Simulation summary

## Co7Cu (space group P4/mmm)
SevenNet-l3i5 (machine-learned potential) results
volume: 11 Å³ per atom

## NbTaAsP (space group Pmm2), +0.8% uniaxial strain along [010]
PBEsol results
lattice constant a: 3.344 Å
lattice constant b: 3.424 Å
lattice constant c: 11.42 Å
density: 9.646 g/cm³
mean distance to the nearest neighbour: 2.541 Å
shortest distance from P to its first shell of neighbours: 2.510 Å

## fluoroperovskite caesium calcium fluoride
PBE results
calculated smallest direct gap: 7.344 eV

## Sr2BiVO6 (space group P4/mmm)
PBEsol results
remark: not the ground state
magnetic moment: 0.1 μB per atom

## Ni3RuGe3Si (space group Pm), +1.2% biaxial strain in the (001) plane
PBEsol results
density of states within about 0.2 eV of the Fermi level: 0.298 states/eV per atom
energy relative to the unstrained cell: 3.094 meV/atom
mean in-plane stress, positive in tension: 3.220 GPa

## AlScN2 (space group C2/m), +4.5% shear strain between [010] and [100]
PBEsol results
electron effective mass: 0.34 electron masses

## ZnSnMg6Se8 (space group C2/m)
PBE results
remark: doubtful: the gap is so narrow that the bands may be inverted
electron effective mass: 0.28 electron masses

## SiGe (space group P3m1), +0.75% shear strain between [1-100] and [0001]
HSE06@PBE results
calculated smallest direct gap: 1.137 eV

## GeSiO4 (space group P21), +1% uniaxial strain along [100]
MACE-MPA-0+D3(BJ) (machine-learned potential) results
volume: 16 Å³ per atom

## Pt2CoSi6 (space group I4/mmm), +6.75% shear strain between [100] and [001]
PBEsol results
density of states within about 0.2 eV of the Fermi level: 0.181 states/eV per atom
energy relative to the unstrained cell: 11.79 meV/atom
shear stress: 3.787 GPa

## GaInN2 (space group Cm)
PBE results
calculated smallest direct gap: 0.477 eV
lab value: In0.5Ga0.5N (alloy, wurtzite, P63mc): band gap = 1.75 eV (film, 295 K, optical absorption)

## MgCd2Te3 (space group I-4m2)
PBEsol results
calculated smallest direct gap: 1.154 eV